Q: What does LDA give for orthorhombic SiSe2 (Ibam) (+3% biaxial strain in the (001) plane)?
A: The lowest optical-branch frequency at the BZ center (negative for an imaginary mode) is 38.04 cm⁻¹.

Task: estimate the optB88-vdW result for Ti4VGa3 intermetallic (I4/mmm, No. 139) (remark: doubtful: it includes the strain energy of another functional's geometry).
Answer: ΔEf -0.4 eV atom⁻¹

Task: estimate the GGA-PBEsol result for Li3PO4 (I-42m).
Answer: density 2.497 g/cm³, nearest-neighbor distance averaged over all atoms 1.706 Å, a-axis lattice constant 4.328 Å, lattice parameter c 8.222 Å and ⟨d⟩ from the P site to its 4 NNs 1.555 Å
In the lab, Li3PO4 (lithiophosphate) shows a density of 2.46 g/cm³.

Task: estimate the PBEsol+D3(BJ) result for BeCaNH (P3m1, No. 156).
Answer: ΔEf -0.8 eV atom⁻¹

Task: estimate the HSE result for HoFe3Cu2 intermetallic (P6/mmm, No. 191).
Answer: density of electronic states g(E) within roughly 0.2 eV on either side of the Fermi level 0.392 states/eV per atom, spin polarisation near the Fermi level -19.92 % and maximum site-projected spin moment 3.874 μB

Q: What does HSE give for Ge6SSe3Te2 (P3m1, No. 156) (+3% (0001) biaxial strain, out-of-plane dimension fixed)?
A: The CBM effective mass is 0.26 m_e.

Task: estimate the PET-OMAD-S (machine-learned potential) result for Ag7Ge (silver germanide) (Fm-3m, No. 225) (lattice fixed to that of Pd7Ge).
Answer: isotropic shear modulus μ (Hill approximation) 54.44 GPa, polycrystalline Young's modulus (Hill) 151.0 GPa, elastic stiffness coefficient c11 258.2 GPa, elastic stiffness coefficient c12 203.9 GPa, elastic stiffness coefficient c44 86.53 GPa and Poisson's ratio (Hill) 0.387

Task: estimate the r²SCAN+D3(BJ) result for C28H20N2O2S2 (P21/c) (at 1.5 GPa).
Answer: V/N 9 A^3/atom
Experiment gives C28H20N2O2S2 (P21/c) at ambient pressure a volume of 10.08 Å³/atom (123 K, diffraction).

Task: estimate the DD-r²SCANH result for Si2CN4 (Aea2, No. 41).
Answer: calculated E_gap 7.3 eV

Task: estimate the HSE result for YSc2In2N5 (Imm2).
Answer: calculated E_gap 2.3 eV

Task: estimate the MACE-MPA-0 (machine-learned potential) result for CaPt2GaPb intermetallic (P4/nmm, No. 129).
Answer: bulk elastic modulus 69 GPa

Q: What does GGA-PBEsol give for MgAgZn2Se4 (magnesium silver zinc selenide) (Ama2, No. 40)?
A: The density of electronic states g(E) within roughly 0.4 eV on either side of the Fermi level is 0.380 states/eV per atom, the isotropic shear modulus μ (Hill approximation) is 13.82 GPa, the polycrystalline Young's modulus (Hill) is 38.40 GPa, the Poisson's ratio (Hill) is 0.389, the longitudinal wave velocity of the polycrystalline aggregate is 3.898 km/s and the S-wave velocity of the polycrystalline material is 1.660 km/s.